{"compound": "trigonal BaZn₃(BO₃)₂F₂", "space_group": "No. 147", "method": "r²SCAN with spin–orbit coupling", "r2SCAN Eg w/ SOC [eV]": 4.35}
{"compound": "triclinic C₁₂H₈F₆O₃", "space_group": "No. 2", "method": "r²SCAN with spin–orbit coupling", "r2SCAN Eg w/ SOC [eV]": 3.42}
{"compound": "rhombohedral RbPbCl₃", "space_group": "No. 148", "method": "r²SCAN with spin–orbit coupling", "r2SCAN Eg w/ SOC [eV]": 3.52}
{"compound": "tetragonal CsNaSb", "space_group": "No. 139", "method": "r²SCAN with spin–orbit coupling", "r2SCAN Eg w/ SOC [eV]": 0.08}
{"compound": "tetragonal RbKCdCl₄", "space_group": "No. 107", "method": "r²SCAN with spin–orbit coupling", "r2SCAN Eg w/ SOC [eV]": 3.92}
{"compound": "BiOF", "space_group": "Pnma", "method": "r²SCAN with spin–orbit coupling", "r2SCAN Eg w/ SOC [eV]": 3.42, "measured": "BiOF (P4/nmm): optical gap = 3.67 eV (from a Tauc plot for an indirect gap, at an unstated temperature, by diffuse reflectance, on a powder)"}
{"compound": "tetragonal Zr₂Pt₂AlBi", "space_group": "No. 122", "method": "r²SCAN with spin–orbit coupling", "r2SCAN Eg w/ SOC [eV]": 0.97}
{"compound": "orthorhombic CsK₂HgBr₅", "space_group": "No. 71", "method": "r²SCAN with spin–orbit coupling", "r2SCAN Eg w/ SOC [eV]": 1.79}
{"compound": "trigonal CsHgBr₃", "space_group": "No. 152", "method": "r²SCAN with spin–orbit coupling", "r2SCAN Eg w/ SOC [eV]": 1.52, "measured": "CsHgBr3 (trigonal noncentrosymmetric, P32): band gap = 3.0 eV (powder, UV-vis diffuse reflectance)"}
{"compound": "tetragonal Bi₂MgTiO₆", "space_group": "No. 99", "method": "r²SCAN with spin–orbit coupling", "r2SCAN Eg w/ SOC [eV]": 1.46}
{"compound": "rhombohedral KNaCd₂Br₆", "space_group": "No. 146", "method": "r²SCAN with spin–orbit coupling", "r2SCAN Eg w/ SOC [eV]": 2.47}
{"compound": "monoclinic C₈H₁₀Cl₂O₄Pb₂", "space_group": "No. 14", "method": "r²SCAN with spin–orbit coupling", "r2SCAN Eg w/ SOC [eV]": 3.58}
{"compound": "trigonal Li₆HfTi₂N₆", "space_group": "No. 147", "method": "r²SCAN with spin–orbit coupling", "r2SCAN Eg w/ SOC [eV]": 1.85}
{"compound": "langbeinite-type Rb₂Ca₂(SO₄)₃", "method": "r²SCAN with spin–orbit coupling", "r2SCAN Eg w/ SOC [eV]": 6.22}
{"compound": "rhombohedral FrTlCl₃", "space_group": "No. 148", "method": "r²SCAN with spin–orbit coupling", "r2SCAN Eg w/ SOC [eV]": 1.15}
{"compound": "tetragonal K₂PtH₄", "space_group": "No. 136", "method": "r²SCAN with spin–orbit coupling", "r2SCAN Eg w/ SOC [eV]": 3.30}
{"compound": "Rb2ZnPd2O6", "space_group": "C2/m", "method": "r²SCAN with spin–orbit coupling", "r2SCAN Eg w/ SOC [eV]": 1.69}
{"compound": "monoclinic La₃AsS₅Br₂", "space_group": "No. 9", "method": "r²SCAN with spin–orbit coupling", "r2SCAN Eg w/ SOC [eV]": 2.46, "measured": "band gap = 2.83 eV (monoclinic, Pr3AsS5Cl2 type, powder, 300 K, UV-Vis diffuse reflectance)"}
{"compound": "ferroelectric LiTaO₃", "space_group": "No. 161", "method": "r²SCAN with spin–orbit coupling", "r2SCAN Eg w/ SOC [eV]": 4.23, "measured": "band gap = 4.7 eV"}
{"compound": "monoclinic Cs₂SnOS₂", "space_group": "No. 12", "method": "r²SCAN with spin–orbit coupling", "r2SCAN Eg w/ SOC [eV]": 2.84}
{"compound": "orthorhombic C₆H₅BrN₂O₂", "space_group": "No. 33", "method": "r²SCAN with spin–orbit coupling", "r2SCAN Eg w/ SOC [eV]": 2.12}
{"compound": "tetragonal Ba₂CaO₂F₂", "space_group": "No. 139", "method": "r²SCAN with spin–orbit coupling", "r2SCAN Eg w/ SOC [eV]": 3.27}
{"compound": "C10H5BrF6O3S", "space_group": "P-1", "method": "r²SCAN with spin–orbit coupling", "r2SCAN Eg w/ SOC [eV]": 3.21}
{"compound": "triclinic TiNbSbO₆", "space_group": "No. 2", "method": "r²SCAN with spin–orbit coupling", "r2SCAN Eg w/ SOC [eV]": 2.59}